Calculated properties

At the HSE06 level, BaNiO3 (space group #186) (uniaxial strain ε = +2.4% along [1-100]) shows a calculated minimum vertical band gap of 3.184 eV.
At the HISS level, La2Ga2AlAs5 (space group #119) shows a calculated minimum vertical band gap of 0.699 eV.
According to r2SCAN, Cd4MgSe2Te3 (space group #44) has a calculated minimum vertical band gap of 1.290 eV.
According to vdW-DF3-opt2, In2BiSbS2 (space group #8) has a calculated minimum vertical band gap of 0.861 eV.
At the HISS level, Li6YLuBi4 (space group #12) shows a calculated minimum vertical band gap of 0.317 eV and a m_h* (harmonic average over directions) of 0.167 m_0.
According to r2SCAN+D3(BJ)+SOC, CsAgI2 (space group #129) has a calculated minimum vertical band gap of 2.225 eV.
At the HSE06 level, Cu2CdSnSeTe3 (space group #8) (uniaxial strain ε = -3% along [010]) (remark: doubtful) shows a calculated minimum vertical band gap of 0.645 eV.
At the HSE06 level, Pt2IBr3 (space group #1) (-2% (001) biaxial strain) shows a calculated minimum vertical band gap of 2.501 eV.
At the TASK level, ScAlN2 (space group Pmmn) (+1.5% uniaxial strain along [100]) shows a calculated minimum vertical band gap of 1.751 eV.
According to HSE06, Sn2GeS5Se (space group P3m1) (on the lattice of Sn2PtS5Se) has a calculated minimum vertical band gap of 1.347 eV.
At the HSE06 level, RbAuICl (space group #160) shows a calculated minimum vertical band gap of 4.642 eV.
According to HISS, B1 YN (+1% (001) biaxial strain) has a calculated minimum vertical band gap of 2.116 eV, an E(ε) − E(0) of 3.418 meV/atom and a mean in-plane stress (negative in compression) of 3.685 GPa. Measurements on unstrained YN (Fm-3m) find a smallest direct gap of 1.45 eV (powder, optical absorption edge).
At the HSE06+D3 level, NiO2 (space group #186) shows a calculated minimum vertical band gap of 2.822 eV.
At the GW (G₀W₀@PBEsol) level, RbLaSe2 (space group R-3m) shows a calculated minimum vertical band gap of 3.866 eV.
At the LDA level, Al3AsSb2 (space group #119) shows a calculated minimum vertical band gap of 0.824 eV.
According to PBEsol, MgScNO (space group P4/mmm) (at 3 GPa) has a calculated minimum vertical band gap of 0.752 eV.
At the r2SCAN level, Rb2PdO2 (space group #36) shows a calculated minimum vertical band gap of 1.536 eV.
At the HSE06 level, Y2SiMoO8 (space group #82) shows a calculated minimum vertical band gap of 4.000 eV.
At the HSE06 level, YAgSSe (space group #35) (+2.25% axial strain along [010] at fixed cross-section) shows a calculated minimum vertical band gap of 1.855 eV.
At the r2SCANh+SOC level, Mg4Se3Te (space group #8) (+1% axial strain along [010] at fixed cross-section) shows a calculated minimum vertical band gap of 3.034 eV.
According to HSE06+D3(BJ), MgPb2I6 (space group #12) (uniaxial strain ε = -3% along [010]) has a calculated minimum vertical band gap of 3.194 eV, an E(ε) − E(0) of 3.102 meV/atom and a uniaxial stress σ (positive in tension) of -0.893 GPa.
At the PBEsol level, In2AlN3 (space group #36) shows a calculated minimum vertical band gap of 0.954 eV.
According to HSE06, Al2PSb (space group Pmc21) (+1% biaxial strain in the (001) plane, other dimensions held) has a calculated minimum vertical band gap of 1.442 eV.
At the HSE06 level, Hg3SSe2 (space group #36) shows a calculated minimum vertical band gap of 0.154 eV.